At the r2SCAN level, rock-salt BaTe in Fm-3m shows a calculated smallest direct gap of 2.339 eV.

According to HSE06@PBE, ordered W0.25Mo0.75S2 in P-6m2 has a calculated smallest direct gap of 2.097 eV.

According to HSE06, InGaO3 in P6_3/mmc has a calculated smallest direct gap of 3.143 eV. When InGaO3 (β-Ga2O3 type, C2/m) is measured, the band gap is 3.3 eV (approximate).

At the WC level, ordered Al1.5Ga0.5Se3 in R3 shows a calculated smallest direct gap of 0.748 eV.

According to HSE06@PBE, GeWO5 in I4mm (at 4 GPa) has a calculated smallest direct gap of 4.167 eV.

According to HSE06@PBE, AlBNP in P-6m2 (+4.5% shear deformation between [1-100] and [11-20]) has a calculated smallest direct gap of 1.684 eV.

At the PBE+D3(BJ) level, CdCl2 in Fm-3m shows a calculated smallest direct gap of 2.457 eV. In the lab, CdCl2 (R-3m) shows a band gap of 6.4 eV (single crystal, near-normal-incidence reflectance).

According to LDA, ScGeSe2I in I-4m2 has a calculated smallest direct gap of 0.845 eV.